compound & symmetry & case & method & remark & result & lab value \\
\hline
KScSeTe & R3m, No. 160 & - & DFT-r2SCAN & - & unit-cell parameter a 4.142 angstrom; c lattice constant 23.60 angstrom; calculated density 4.130 g cm⁻³; nearest-neighbor distance averaged over all atoms 2.942 angstrom; Se–neighbour distance averaged over the 3 closest atoms 2.774 angstrom & - \\
PtNiS4 & P2/m, No. 10 & - & HSE06+D3(BJ) & - & density of states N(E) averaged over approximately E_F ± 0.2 eV 0.176 states/eV per atom & - \\
Sc2OSeF2 & R-3m & - & r2SCAN+rVV10 & - & calculated smallest direct gap 2.282 eV & - \\
SrPbSO6 & P312 & - & DFT-PBEsol & - & θ_D from the mean sound velocity 373.4 K & - \\
LaLuSi2O7 & C2, No. 5 & with the lattice vectors of YLuSi2O7 & DFT-PBEsol & without LO-TO splitting & highest-frequency Γ mode without LO–TO splitting 1016 1/cm & - \\
Cu2CdSiSTe2Se & Cm, No. 8 & - & EV93 & doubtful & orientationally averaged electronic relative permittivity ε_r,∞ 9.120; orientationally averaged refractive index in the long-wavelength limit 3.020 & - \\
CoMoN2 & P63mc, No. 186 & - & DFT-r2SCAN & doubtful & C44 33.49 GPa; polycrystalline Poisson's ratio ν (Hill average) 0.336; polycrystalline P-wave velocity 7.205 km/s; polycrystalline shear wave velocity 3.582 km/s; θ_D from the mean sound velocity 550.3 K & - \\
VPd2Pt & P4/mmm, No. 123 & - & DFT-r2SCAN & without LO-TO splitting & highest-frequency Γ mode without LO–TO splitting 214 1/cm & - \\
Mg2FeH6 & Fm-3m & at 10 GPa & DFT-r2SCAN & - & volume per atom 6.4 Å³/atom & Mg2FeH6 (Fm-3m) at ambient pressure: volume = 7.38 Å³/atom (diffraction) \\
MgZn3S2Te2 & C2 & +1.6% uniaxial strain along [100], other dimensions held & PET-OMat-S (machine-learned potential) & - & lowest zone-centre optic mode frequency (negative when imaginary) 66.49 1/cm & - \\
CoPt3Si8 & Cmmm, No. 65 & - & DFT-PBEsol & - & density of states N(E) averaged over approximately E_F ± 0.4 eV 0.186 states/eV per atom & - \\
Zr4C3N & P4/mmm, No. 123 & - & DFT-PBEsol & - & volume per atom 12.5 Å³/atom & - \\
K2RbTlI4 & P2/m, No. 10 & - & PET-OMat-S (machine-learned potential) & - & G_H 5.40 GPa; isotropic Young's modulus in the Voigt–Reuss–Hill (VRH) scheme 13.90 GPa; polycrystalline Poisson's ratio ν (Hill average) 0.287; polycrystalline P-wave velocity 2.177 km/s; polycrystalline shear wave velocity 1.189 km/s; θ_D from the mean sound velocity 108.9 K & - \\
ordered Mg0.5Zn0.5O & P-6m2, No. 187 & P = 4.5 GPa & rigid-ion Morse (force field) & - & volume per atom 10.7 Å³/atom & - \\
MgCdZn2Se2S2 & C2 & - & DFT-HSE06 & - & Se–neighbour distance averaged over the 4 closest atoms 2.538 angstrom; S–neighbour distance averaged over the 4 closest atoms 2.433 angstrom & - \\
LaYAuGe & Amm2, No. 38 & - & DFT-HSE06 & - & calculated VBM–CBM gap 0.00 eV & - \\